When SrPbTe2 in R-3m is calculated with GGA-PBEsol, the average volume per atom is 35.0 Å^3/atom.

We ran HSE on Zr2TiNb6 in Fmmm (at p = 3 GPa) and found that its average volume per atom is 18.6 Å^3/atom.

We ran r²SCAN on BaSr2ZrAl2O9 in P-3m1 ((0001) plane strained biaxially by +0.5%) and found that its average volume per atom is 12.4 Å^3/atom.

When ordered ZnS0.25Se0.75 in Cm ((001) plane strained biaxially by -1.5%) is calculated with PET-OMAD-S (machine-learned potential), the average volume per atom is 21.2 Å^3/atom.

We ran PBEsol+D3 on ordered AlP0.2As0.2Sb0.6 in Imm2 (at p = 1 GPa) and found that its average volume per atom is 25.5 Å^3/atom.

When ordered Hf0.5Ti0.5N in R-3m is calculated with SCAN+rVV10, the average volume per atom is 10.5 Å^3/atom.

When MgLaCu2 in R-3m is calculated with MACE-MPA-0 (machine-learned potential), the average volume per atom is 21.4 Å^3/atom.

We ran PET-OMAD-S (machine-learned potential) on W3TiCN3 in P4mm and found that its average volume per atom is 10.2 Å^3/atom.

When BaIn2Ga2 in I4/mmm (at 2 GPa) is calculated with r²SCAN, the average volume per atom is 24.9 Å^3/atom.

When ordered Ga0.5Al0.5N in R-3m (under uniaxial strain of +2.25% in the [0001] direction) is calculated with SCAN+rVV10, the average volume per atom is 8.9 Å^3/atom.

When AgMgRhH6 in F-43m is calculated with MACE-MPA-0 (machine-learned potential), the average volume per atom is 8.6 Å^3/atom.

We ran AM05 on TaIrPtZn in I-4m2 and found that its average volume per atom is 14.7 Å^3/atom.

When Hf2InC in R-3m is calculated with r2SCAN+rVV10, the average volume per atom is 17.4 Å^3/atom.

We ran r²SCAN on ZnCd3SSe2Te in Amm2 and found that its average volume per atom is 27.8 Å^3/atom.

When CsNa2BN2 in I4/mmm is calculated with rev-vdW-DF2, the average volume per atom is 16.6 Å^3/atom.

When ReAlGe in P4/nmm is calculated with PET-OMAD-S (machine-learned potential), the average volume per atom is 14.3 Å^3/atom.

When RbLiWO4 in I-4 (under uniaxial strain of -3.6% in the [001] direction) is calculated with GGA-PBEsol, the average volume per atom is 18.2 Å^3/atom.

When orthorhombic tridymite (SiO2) in C222_1 (at p = 1.5 GPa) is calculated with r2SCAN+D3(BJ), the average volume per atom is 13.5 Å^3/atom. As measured, SiO2 (C2221) at ambient pressure has a volume of 15.08 Å³/atom (diffraction).

We ran r²SCAN on ordered FrNa3Te1.5Se0.5 in Fmm2 and found that its average volume per atom is 38.3 Å^3/atom.

We ran HSE on Ba2Cd2Au4ZnCu in C222 and found that its average volume per atom is 24.6 Å^3/atom.

When Pd5SnSe2 in I4/mmm ((001) plane strained biaxially by -1.5%) is calculated with r2SCAN+D3(BJ)-ATM, the average volume per atom is 17.9 Å^3/atom.

When Sc4Zn3Si in R-3m is calculated with optPBE-vdW, the average volume per atom is 18.5 Å^3/atom.

We ran GAM on SC16 AlAs and found that its average volume per atom is 22.3 Å^3/atom. When AlAs (F-43m) is measured, the volume is 22.67 Å³/atom (diffraction).

We ran r²SCAN on ordered TiPtGe0.5Si0.5 in R3m ((0001) plane strained biaxially by -3%) and found that its average volume per atom is 16.6 Å^3/atom.

When MgTe in P4_2/mnm (at p = 1.5 GPa) is calculated with optB88-vdW, the average volume per atom is 34.8 Å^3/atom. As measured, MgTe (P63mc) at ambient pressure has a volume of 33.00 Å³/atom (diffraction).

When YPt4Ag in F-43m is calculated with optB88-vdW, the average volume per atom is 18.1 Å^3/atom.

When Ca3Mg2Cu2As4 in P-3m1 is calculated with HSE, the average volume per atom is 21.5 Å^3/atom.

When ordered IrGa0.5Al0.5 in P4/mmm is calculated with r²SCAN, the average volume per atom is 13.6 Å^3/atom.

We ran GAM on LaPdMnGe2 in I-4m2 and found that its average volume per atom is 20.1 Å^3/atom.

When Mg6ZnSi in Pm-3 is calculated with MS-PBEl, the average volume per atom is 20.3 Å^3/atom.

When Hf3TaN4 in P4/mmm is calculated with GGA-PBEsol, the average volume per atom is 11.2 Å^3/atom.

When NbIrSi in F-43m is calculated with r2SCAN+SOC, the average volume per atom is 17.4 Å^3/atom. In the lab, NbIrSi (Pnma) shows a volume of 14.76 Å³/atom (diffraction).